Computed values

| formula | symmetry | case | functional | result | experiment |
|---|---|---|---|---|---|
| KTlTeSe4 | Cm | +2.4% biaxial strain in the (001) plane, other dimensions held | MN12-SX | calculated direct band gap 1.692 eV | - |
| RuNiGaMg | No. 47 | - | BEEF-vdW | enthalpy of formation -0.29 eV atom⁻¹ | - |
| Na₂LaScSeS₃ | No. 6 | - | WC | calculated band-gap energy 1.83 eV | - |
| VPd₂Zn | No. 69 | - | PBEsol+DMFT | largest lasting magnetic moment of any d shell in the paramagnetic regime 2.386 Bohr magnetons; largest instantaneous d-shell moment m_inst 2.866 Bohr magnetons | - |
| Li₂HgPbO₄ | No. 121 | - | WC | calculated band-gap energy 0.45 eV | - |
| 3R-tantalum(IV) selenide | No. 160 | external pressure of 4 GPa | rev-vdW-DF2 | atomic volume 20.4 Å3/atom | TaSe2 (P63/mmc) at ambient pressure: volume 21.58 Å³/atom (diffraction) |
| Ga4AlP4Sb | Imm2 | - | hybrid DFT (HSE06) | atomic volume 21.9 Å3/atom | - |
| Zr4PdAu | P4/mmm | - | SOGGA | calculated band-gap energy 0.00 eV | - |